Computed values

Measurements on GdMnO3 (Pnma) find an optical gap of 1.2 eV (roughly, taken as an indirect gap, at an unstated temperature, from a Tauc plot of absorption, on a sol-gel sample). At the HSE06 level, the perovskite GdMnO3(100) surface (11.1 Å thick layer) (remark: not the ground state) shows a theoretical energy gap of 1.55 eV.
At the PBEsol+SOC level, an As atom occupying a S lattice site in NaScS2 (space group R-3m, #166) (1 of 14 replaced) (remark: doubtful: the moment doesn't fit the electron count, so bands are partly filled on this k-mesh) shows a total spin moment per cell of 0.674 μB, a highest spin moment of any atom of 0.169 μB and a maximum absolute site-resolved orbital moment m_orb of 0.058 μB.
According to r²SCAN, a neutral H interstitial defect in Be12Au (space group I4/mmm, #139) (calculated in a cell of 52 atoms) has a maximum atomic displacement in the host lattice of 0.412 Å.
At the PBEsol level, Ti3TaCo4Si4 (space group Pmm2, #25) shows an E_f of -0.52 eV per atom.